{"formula": "trigonal ordered Ba0.5Sr0.5AlGaO4", "sg": "P-3", "case": "(0001) plane strained biaxially by -0.5%", "xc": "WC", "average volume per atom [Å3/atom]": 14}
{"formula": "tetragonal In4AgCu", "sg": "P4/mmm", "xc": "r2SCAN-L", "average volume per atom [Å3/atom]": 23}
{"formula": "MgHN", "sg": "Ama2", "xc": "r2SCAN+rVV10", "average volume per atom [Å3/atom]": 9, "measured": "MgHN (P6/m): volume = 11.87 Å³/atom (300 K, diffraction)"}
{"formula": "rhombohedral ordered SnSi1.5Ge0.5C2", "sg": "R3m", "case": "at 4.5 GPa", "xc": "PBEsol", "average volume per atom [Å3/atom]": 14}
{"formula": "monoclinic ordered InP0.4As0.6", "sg": "Cm", "case": "at 3 GPa", "xc": "r2SCAN+D3(BJ)-ATM", "average volume per atom [Å3/atom]": 26}
{"formula": "KNaCu2Se2", "sg": "P-3m1", "case": "-1% biaxial strain in the (0001) plane", "xc": "PBEsol", "average volume per atom [Å3/atom]": 21}
{"formula": "Mg4AgAl", "sg": "I422", "xc": "r²SCAN", "average volume per atom [Å3/atom]": 21}
{"formula": "monoclinic AgSeO3", "sg": "P2_1/m", "case": "(001) plane strained biaxially by +1.5%", "xc": "HSE06", "average volume per atom [Å3/atom]": 13}